Calculated properties

As measured, Bi4Si3O12 (I-43d) has a volume of 14.38 Å³/atom (diffraction). When eulytite (bismuth orthosilicate) is calculated with vdW-DF2, the volume is 15.6 Å³ per atom. As measured, BiPS4 (Ibca) has a volume of 24.13 Å³/atom (diffraction). When BiPS4 in Ibca is calculated with DFT-r2SCAN, the volume is 24.7 Å³ per atom. We ran r2SCANh on B20 RuGe in P213 and found that its volume is 14.1 Å³ per atom. Measurements on AuSc (Pm-3m) find a volume of 19.14 Å³/atom (diffraction). We ran r2SCAN+D4 on CsCl-type AuSc and found that its volume is 19.2 Å³ per atom. Experimentally, SnMnNi2 (Fm-3m) has a volume of 13.85 Å³/atom (diffraction). We ran DFT-PBEsol on Heusler SnMnNi2 and found that its volume is 13.2 Å³ per atom. Experimentally, Mn2Ti (P63/mmc) has a volume of 13.38 Å³/atom (diffraction). When Mn2Ti Laves phase is calculated with DFT-r2SCAN, the volume is 14.2 Å³ per atom. When ZnGeAs2 (I-42d) is measured, the volume is 22.40 Å³/atom (diffraction). When chalcopyrite zinc germanium diarsenide is calculated with PBE+D3, the volume is 22.5 Å³ per atom. In the lab, Os2RbO6 (Fd-3m) shows a volume of 14.37 Å³/atom (300 K, diffraction). We ran vdW-DF2 on beta-pyrochlore Os2RbO6 and found that its volume is 15.5 Å³ per atom. We ran RPBE on MoPt in Pmma and found that its volume is 15.6 Å³ per atom. As measured, Rb(H2SeO3)(HSeO3) (P212121) has a volume of 13.84 Å³/atom (diffraction). We ran DFT-PBE on Rb(H2SeO3)(HSeO3) in P212121 and found that its volume is 15.3 Å³ per atom. When NaVO3 (Cc) is measured, the volume is 13.74 Å³/atom (diffraction). We ran DFT (LDA) on alpha-sodium vanadium trioxide and found that its volume is 13.1 Å³ per atom. We ran PBE+D3 on zinc blende beryllium selenide in F-43m and found that its volume is 16.7 Å³ per atom. As measured, Tl2Te (C2/c) has a volume of 32.68 Å³/atom (293 K, diffraction). We ran MACE-MPA-0 (a learned potential that was trained on PBE), at its own relaxed structure and not DFT's on thallous telluride in C2/c and found that its volume is 36.5 Å³ per atom. When FeB-type PtY in Pnma is calculated with DFT-HSE06, the volume is 22.3 Å³ per atom. When Sb2Se3 (Pnma) is measured, the volume is 26.92 Å³/atom (diffraction). When antimonselite (diantimony triselenide) is calculated with DFT-PBE, the volume is 30.0 Å³ per atom. When V5Si3 (I4/mcm) is measured, the volume is 13.21 Å³/atom (diffraction). When D8m pentavanadium trisilicide is calculated with PET-OMATPES (a learned potential that was trained on r2SCAN), at its own relaxed structure and not DFT's, the volume is 12.8 Å³ per atom. In experiments on V2O5 (Pmmn), the volume is 12.65 Å³/atom (diffraction). We ran DFT-PBE on α-V2O5 in Pmmn and found that its volume is 14.4 Å³ per atom. Experimentally, CsAu (Pm-3m) has a volume of 38.60 Å³/atom (293 K, diffraction). When CsCl-type CsAu in Pm-3m is calculated with DFT-PBEsol, the volume is 36.1 Å³ per atom. As measured, CaSi2O5 (C2/c) has a volume of 10.00 Å³/atom (diffraction). When titanite-type CaSi2O5 in C2/c is calculated with HSE06+D3, the volume is 9.8 Å³ per atom. We ran PET-OMATPES (a learned potential that was trained on r2SCAN), at its own relaxed structure and not DFT's on 2H-SnS2 in P-3m1 and found that its volume is 24.4 Å³ per atom. As measured, Bi2I4O13 (P212121) has a volume of 15.62 Å³/atom (163 K, diffraction). We ran B3LYP on Bi2I4O13 in P212121 and found that its volume is 17.2 Å³ per atom. In experiments on ZrNiSn (F-43m), the volume is 18.91 Å³/atom (diffraction). We ran HSE06+D3 on zirconium nickel stannide half-Heusler and found that its volume is 18.1 Å³ per atom. When BT4 in Pmmn is calculated with DFT-PBEsol, the volume is 12.3 Å³ per atom. Experimentally, Rh2Lu (Fd-3m) has a volume of 17.04 Å³/atom (diffraction). When C15 Rh2Lu is calculated with DFT-r2SCAN, the volume is 17.0 Å³ per atom. Experiment gives Zn3P2S8 (P-4n2) a volume of 21.31 Å³/atom (diffraction). When Zn3P2S8 in P-4n2 is calculated with revPBE+D3, the volume is 20.2 Å³ per atom. Measurements on BaTiO3 (P4mm) find a volume of 12.86 Å³/atom (diffraction). We ran BEEF-vdW on tetragonal barium metatitanate in P4mm and found that its volume is 13.6 Å³ per atom. Experiment gives CuSr2O2Br2 (I4/mmm) a volume of 19.50 Å³/atom (diffraction). When CuSr2O2Br2 in I4/mmm is calculated with HSEsol, the volume is 19.5 Å³ per atom. In experiments on YIr (Pm-3m), the volume is 19.65 Å³/atom (diffraction). We ran RPBE on B2 YIr in Pm-3m and found that its volume is 20.6 Å³ per atom. As measured, Mg3Sb2 (P-3m1) has a volume of 26.18 Å³/atom (diffraction). We ran r2SCAN-L on trigonal trimagnesium diantimonide and found that its volume is 25.8 Å³ per atom. Experiment gives Cs5P5Se12 (P-4) a volume of 33.46 Å³/atom (292 K, diffraction). We ran DFT-r2SCAN on Cs5P5Se12 in P-4 and found that its volume is 34.8 Å³ per atom. In experiments on CoCO3 (R-3c), the volume is 9.39 Å³/atom (diffraction). When cobaltous carbonate in R-3c is calculated with HSE06+D3 (remark: D3 may have made this false), the volume is 9.2 Å³ per atom. Experimentally, Ir2EuSi2 (I4/mmm) has a volume of 16.78 Å³/atom (diffraction). We ran PBE+D3 on Ir2EuSi2 in I4/mmm and found that its volume is 16.7 Å³ per atom.